Calculated properties

r²SCAN+rVV10 run on V2SBrCl (P-3m1) finished: formation enthalpy = -1.39 eV atom⁻¹
r2SCAN run on Mn₄FeSb₅ (C222₁) finished: formation enthalpy = -0.15 eV atom⁻¹
r2SCAN run on Pb2TiTcO6 (Pnc2) finished: formation enthalpy = -2.02 eV atom⁻¹
r²SCAN+rVV10 run on Cs₄Cu₃O₄ (I-4) finished: formation enthalpy = -0.94 eV atom⁻¹
r2SCAN run on Ac₂VTcO₆ (P2₁/c) finished: formation enthalpy = -2.95 eV atom⁻¹
r²SCAN+rVV10 run on Tl₃CrS₄ (I-43m) finished: formation enthalpy = -0.53 eV atom⁻¹
r2SCAN run on ZrGeF₆ (R3) finished: formation enthalpy = -3.25 eV atom⁻¹
PBE run on NaAgCrO₄ (I-4) finished: formation enthalpy = -1.51 eV atom⁻¹
r²SCANh run on ZnBe₂O₃ (Imm2) finished: formation enthalpy = -2.50 eV atom⁻¹
r2SCAN run on LaGaGe (P2₁3) finished: formation enthalpy = -0.70 eV atom⁻¹
r2SCAN run on YPtIn (P-62m) finished: formation enthalpy = -1.13 eV atom⁻¹
r2SCAN run on Li6MnFe8O16 (P1) finished: formation enthalpy = -1.87 eV atom⁻¹
r²SCAN+U run on Sr₂CrTcO₆ (I4/m) finished: formation enthalpy = -2.63 eV atom⁻¹
r2SCAN run on Sr₂Ac₆O₁₁ (R-3m) finished: formation enthalpy = -3.43 eV atom⁻¹
r2SCAN run on Sr₂HgSn (Fm-3m) finished: formation enthalpy = -0.74 eV atom⁻¹
r²SCAN+rVV10 run on Pb2TeO2F4 (C2/m) finished: formation enthalpy = -2.03 eV atom⁻¹
r²SCAN+rVV10 run on MnNiP₂ (P2₁/m) finished: formation enthalpy = -0.53 eV atom⁻¹
r²SCAN+U+rVV10 run on TlMnO(OH)₃ (P-1) finished: formation enthalpy = -1.29 eV atom⁻¹
r²SCAN+U run on LiGdTi2O6 (Pmn21) finished: formation enthalpy = -3.31 eV atom⁻¹
r2SCAN run on LuGaO3 (R-3) finished: formation enthalpy = -2.88 eV atom⁻¹
r²SCAN+rVV10 run on gallium(III) antimonide finished: formation enthalpy = -0.21 eV atom⁻¹; vs lab value: formation enthalpy -41.9 kJ/mol, or -0.217 eV per atom
r²SCAN+rVV10 run on ScAlCO (P63mc) finished: formation enthalpy = -1.96 eV atom⁻¹
r2SCAN run on LiAl(CN₂)₂ (Pnnm) finished: formation enthalpy = -0.64 eV atom⁻¹
r²SCAN+U+rVV10 run on Ag2MoCl6 (R-3) finished: formation enthalpy = -0.87 eV atom⁻¹
HSEsol run on rock-salt SrSe (Fm-3m) finished: formation enthalpy = -2.30 eV atom⁻¹; vs lab value: formation enthalpy -385.8 kJ/mol (298 K)
r²SCAN+U run on SrCoScO₅ (C2/c) finished: formation enthalpy = -2.25 eV atom⁻¹
r²SCAN+U+rVV10 run on Cs₂CrSnCl₆ (I4/mmm) finished: formation enthalpy = -1.71 eV atom⁻¹
r2SCAN run on Mn₃Fe₅As₄ (P4mm) finished: formation enthalpy = -0.22 eV atom⁻¹
PBEsol run on Ti3Mn (Pm-3n) finished: formation enthalpy = 0.06 eV atom⁻¹
PBE run on tungsten dodecaboride (Fm-3m) finished: formation enthalpy = 0.21 eV atom⁻¹
r2SCAN run on fcc thorium finished: formation enthalpy = 0.00 eV atom⁻¹
HSE06 run on SrCdO₂ (R-3m) finished: formation enthalpy = -1.88 eV atom⁻¹